intermetallic VAg$_8$ (I4/mmm)
functional: rSCAN
net magnetization: 0.4 Bohr magnetons per atom

orthorhombic BaCu$_2$Se$_2$, +1.5% (001) biaxial strain
functional: GW (G₀W₀@r²SCAN)
calculated direct band gap: 1.167 eV
median photon energy of the optical transitions: 4.510 eV
measured: BaCu2Se2 (Pnma): optical gap = 1.8 eV (roughly, at room temperature, by optical transmission and diffuse reflectance, on a polycrystal)

lanthanum monophosphide (Pm-3m)
functional: HSE06 hybrid DFT
remark: doubtful: it includes the strain energy of another functional's geometry
E$_f$: -1.4 eV atom⁻¹
measured: LaP (NaCl type, Fm-3m): formation enthalpy = -72.2 kcal/mol, or -1.57 eV/atom

double perovskite cesium sodium indium chloride
functional: GGA-PBEsol
average electron effective mass: 0.42 m0